DFT results

At the HSE06 level, chalcopyrite CuGaTe2 (I-42d) (+0.5% uniaxial strain along [110]) shows a theoretical smallest direct gap of 1.310 eV, a hole effective mass mh* harmonically averaged over directions of 0.215 m₀, a strain energy per atom of 0.151 meV atom⁻¹ and a uniaxial stress (+ tensile, − compressive) of 0.350 GPa. When CuGaTe2 (I-42d) is measured, the band gap is 1.24 eV (300 K, p-type) and the hole mass is 0.65 m_e (powder, doped, 300 K, density-of-states mass from measured Seebeck and Hall data). At the HSE06 level, KNbS3 (Amm2) shows a theoretical smallest direct gap of 1.637 eV. At the PBEsol level, Sr4Li3AgTe4F4 (I-42m) (-2% uniaxial strain parallel to [110]) shows a theoretical smallest direct gap of 2.292 eV. According to DD-r²SCANH, Mn2SnSe4 (I-42m) (on the lattice of Mn2GeSe4) has a theoretical smallest direct gap of 1.567 eV and a largest local magnetic moment (spin contribution) of 4.237 Bohr magnetons. According to LDA, C48H20Cl4 (P-1) (at 2 GPa) has a theoretical smallest direct gap of 2.034 eV. According to r²SCAN+rVV10, IrI3 (C2/m) has a theoretical smallest direct gap of 1.448 eV. According to HSE06, NaBaAgGeS4 (I-4) (lattice parameters set to NaBaAgSnS4 values) has a theoretical smallest direct gap of 2.895 eV and a hole effective mass mh* harmonically averaged over directions of 1.079 m₀. According to HSE06, CsTlIn2Cl4 (P2/m) (lattice parameters set to RbTlIn2Cl4 values) has a theoretical smallest direct gap of 2.806 eV.